Crystal, Symmetry, Functional, Remark, Atomic volume [Å³/atom], lab value
FePtNi3, "Cm, #8", PBEsol, -, 11.8, -
VCo2Ni, "R-3m, #166", PBEsol, -, 10.6, -
Zr4Ru3Rh, Amm2, r²SCAN+rVV10, -, 17.6, -
RuNi5Cu2, Immm, PBEsol, -, 11.0, -
PdNb2S4Se2, "C2/m, #12", r²SCAN+D3(BJ), -, 20.1, -
Ag2Au3Sn, "C2, #5", TPSS, -, 18.2, -
CsRbIn2O2, "P1, #1", MACE-MPA-0 (machine-learned potential), -, 28.8, -
fluorite-type PtSn2, "Fm-3m, #225", PET-MAD-S 1.6 (machine-learned potential), -, 22.7, volume = 22.19 Å³/atom (diffraction)
Cr8B3C, "C2, #5", PBEsol, -, 9.0, -
3R-copper aluminum oxide, -, r2SCAN, -, 9.9, volume = 10.04 Å³/atom (diffraction)
VWMoGe6, "Fmm2, #42", r2SCAN, -, 14.9, -
Y3LuSi4, "Cm, #8", PET-OMat-S (machine-learned potential), -, 21.4, -
V5Cr6MoGe4, "C2, #5", PBEsol, -, 12.4, -
CaPdAl2Ge, "Fmm2, #42", rMS-RPBEl, -, 19.4, -
Sr3MgIn2, P2/m, HSE06, -, 34.7, -
Mg2Cd2Te3Se, "C2, #5", PBEsol, -, 32.0, -
Co2CuAl2, "I4/mmm, #139", PBEsol, -, 11.8, -
Sn4SbAs2, I-42m, PBEsol, -, 29.5, -
ZnCd2Te3, "Cmc2_1, #36", r2SCAN, -, 32.9, -
CaMgLa2, P4/mmm, r²SCAN+D3(BJ)-ATM, -, 35.0, -
NbAu6Ni, "P4/mmm, #123", PET-OMat-S (machine-learned potential), -, 17.1, -
VRuNiGa, "I-4m2, #119", r²SCAN+rVV10, -, 12.6, -
MnBiS2Br, "C2/m, #12", r2SCAN, not the ground state, 23.9, -
Zn3SeTe2, "Cc, #9", Stillinger-Weber (force field), -, 26.4, -
Ba3Lu2O5Te, "P4/mmm, #123", BEEF-vdW, -, 21.1, -
Ba2SiO4, P21/m, MACE-MPA-0 (machine-learned potential), -, 18.7, Ba2SiO4 (Pnma): volume = 15.84 Å³/atom (diffraction)
A15 trivanadium silicide, "Pm-3n, #223", rev-vdW-DF2, -, 12.9, volume = 13.03 Å³/atom (diffraction)
Mn4IrPt3Sn4, "P-43m, #215", PBEsol, -, 19.0, -
SrMgCdSbBi, "Cm, #8", PET-OMat-S (machine-learned potential), -, 32.0, -
YWN3, "C2/m, #12", r2SCAN, -, 14.4, -
Eu2Rh2Al8Si3Ge, "I4mm, #107", MACE-MPA-0 (machine-learned potential), -, 18.2, -
MoCo3Al2, "P4/mmm, #123", r2SCAN, -, 11.7, -